Computed values

crystal; symmetry; system; measured; method; result
orthorhombic ZrGeO4; Cmmm; -; ZrGeO4 (I41/a): volume 10.41 Å³/atom (diffraction); vdW-DF-cx; atomic volume 11.4 A^3/atom
trigonal LuKSe2; P-3m1; (10-10) biaxial strain, ε∥ = +2%, ε⊥ = 0; -; DFT-r2SCAN; "E(ε) − E(0) 6.674 meV atom⁻¹; average in-plane stress (σxx + σyy)/2 (tensile > 0) 1.807 GPa"
tetragonal AlMgBa; I4/mmm; -; -; r²SCAN+SOC; mean density of states in a window of roughly ±0.2 eV centred on EF 0.634 states/eV per atom
orthorhombic CrHf2N3; Immm; (001)-plane biaxial strain: -1.5%; -; DFT-HSE06; "mean density of states in a window of roughly ±0.2 eV centred on EF 0.169 states/eV per atom; spin polarization P close to the Fermi level -11.55 %; maximum site-projected spin moment 2.904 Bohr magnetons; E(ε) − E(0) 8.435 meV atom⁻¹; average in-plane stress (σxx + σyy)/2 (tensile > 0) -8.476 GPa"